First-principles data

* LiAgF2 (Cm): PET-MAD-S 1.6 (machine-learned potential) (remark: without LO-TO splitting) highest optical phonon frequency at Γ 512 1/cm
* rock-salt magnesium sulfide (Fm-3m), -1% uniaxial strain along [001]: PBEsol static dielectric constant ε_0 14 [expt.: unstrained MgS (rock salt, Fm-3m): static permittivity 11]
* ordered Cs0.5Rb0.5Cl (P-3m1): vdW-DF-cx calculated minimum direct band gap 5.129 eV
* PtPd2 (I4/mmm): PBE density 14.68 g/cm3, ⟨d_NN⟩ 2.791 angstrom, unit-cell edge length a 2.791 angstrom, unit-cell parameter c 11.85 angstrom, average distance from the Pd site to its 12 nearest neighbors 2.792 angstrom
* SnWS2Se2 (P3m1): rVV10 mean atomic volume 23 Å³/atom
* ordered WGe0.25Si1.75 (Amm2), at 8 GPa: MACE-MPA-0 (machine-learned potential) mean atomic volume 13 Å³/atom
* ordered Ge0.25Si0.75 (P3m1), +1.6% uniaxial strain along [0001], other dimensions held: PBEsol (remark: without LO-TO splitting) highest optical phonon frequency at Γ 482 1/cm [expt.: Ge0.25Si0.75 (diamond-type random alloy, Fd-3m): highest zone-centre phonon 502 cm⁻¹ (film, 300 K, Raman scattering)]
* niobium arsenide (Fm-3m): r2SCAN+rVV10 mean atomic volume 18 Å³/atom [expt.: NbAs (I41md): volume 17.39 Å³/atom (diffraction)]
* CsV2PtAu (P2_1/c): PBE calculated lowest unoccupied minus highest occupied band energy on the Brillouin-zone sampling grid (can exceed the band gap, 0 if smaller than 0.1 eV) 0.00 eV
* WGePbO6 (P2): PBE m_e* 1.16 m_0
* HgP4 (P2_1/c): LDA aggregate shear-wave velocity V_S 2.077 km/s, Debye characteristic temperature from elastic data 253.9 K
* In3GaSe3S, sheet, +1.2% biaxial strain in its plane: PBE energy relative to the unstrained structure 1.638 meV per atom, average in-plane stress σ_2D (+ tensile, − compressive) 0.810 N/m